Measurements on In0.75Ga0.25P (P63mc) find a band gap of 1.6 eV (nanostructure, 10 K, photoluminescence assigned to band-to-band emission). In3GaP4 (P-43m) (-3.6% uniaxial strain along [110], other dimensions held) was studied in PBE0@PBE, where its calculated energy gap equals 2.34 eV. Within HSE03, HgMg₂SeTe₂ (I-4m2, #119) is found to have a calculated energy gap of 1.29 eV. Within r2SCAN meta-GGA, Ge9Si (I-4m2) (+2.25% shear strain between [001] and [110]) is found to have a calculated energy gap of 0.36 eV. Within RPBE+D3, Cu₂CaSiTe₄ (I-42m, #121) is found to have a calculated energy gap of 0.92 eV. As measured, unstrained CdTe (F-43m) has a band gap of 1.44 eV (298 K). CdTe (biaxial ε_∥ = -1.5%, (001) plane) was studied in HSE06@PBE, where its calculated energy gap equals 1.34 eV. cubic CaHfO₃ was studied in HSE06@PBE, where its calculated energy gap equals 5.36 eV. Within HSE06 hybrid DFT, TaVO₅ (Cmcm, #63) is found to have a calculated energy gap of 2.17 eV. Co4GeSi3 (R3) (-0.75% biaxial strain in the (0001) plane) was studied in SCAN, where its calculated energy gap equals 0.00 eV. Ge3C2 (Imm2) (on the lattice of Si3C2) was studied in DFT-LDA, where its calculated energy gap equals 0.00 eV. Within DFT (PBEsol), a freestanding sheet of MoO₃ (-0.75% equibiaxial in-plane strain) (remark: doubtful) is found to have a calculated energy gap of 1.52 eV. Within r2SCAN+rVV10, ZnSnO₂ (P2₁/m, #11) is found to have a calculated energy gap of 1.09 eV. Within LAK, ZrSiC₂ (P3m1, #156) is found to have a calculated energy gap of 1.08 eV. Within r2SCAN meta-GGA, a freestanding sheet of ordered ZrS₁.₅Se₀.₅ (+1.6% equibiaxial in-plane strain) is found to have a calculated energy gap of 1.27 eV. Within r2SCAN+rVV10, ordered Hf₀.₇₅Zr₀.₂₅O₂ (Amm2, #38) is found to have a calculated energy gap of 4.91 eV. ordered Si₀.₂₅Ge₀.₇₅C (P-43m, #215) (biaxial ε_∥ = -1.5%, (111) plane) was studied in GLLB-SC, where its calculated energy gap equals 2.74 eV. Within LAK, ordered Ta₀.₅Nb₀.₅P₂ (Cm, #8) (uniaxial strain ε = +2.4% along [100]) is found to have a calculated energy gap of 0.00 eV. Within DFT-LDA, Cs₂HgS₂ (Pbam, #55) (biaxial ε_∥ = +2.4%, (010) plane) is found to have a calculated energy gap of 2.24 eV. BaCdAsF (P4/nmm, #129) (uniaxial strain ε = +1% along [001]) was studied in PBE0@PBE, where its calculated energy gap equals 2.40 eV. Within HSE06@PBE, In₂Ga₃AlAs₆ (Cm, #8) is found to have a calculated energy gap of 0.91 eV. Within r2SCAN meta-GGA, TiC₃O₈ (Cmmm, #65) is found to have a calculated energy gap of 1.13 eV. Within HSE06@PBE, Ga₆PAs₅ (Cm, #8) (-2.25% biaxial (001) strain at constant perpendicular cell length) is found to have a calculated energy gap of 1.44 eV. DyScTe₂ (R-3m, #166) was studied in DFT (PBE), where its calculated energy gap equals 0.00 eV. CaMgTe₂ (P3m1, #156) (biaxial ε_∥ = +2.4%, (0001) plane) was studied in revPBE, where its calculated energy gap equals 2.20 eV. Cs₃AgO (P6₃/mmc, #194) (-3% biaxial (10-10) strain at constant perpendicular cell length) was studied in HSE06@PBE, where its calculated energy gap equals 2.50 eV.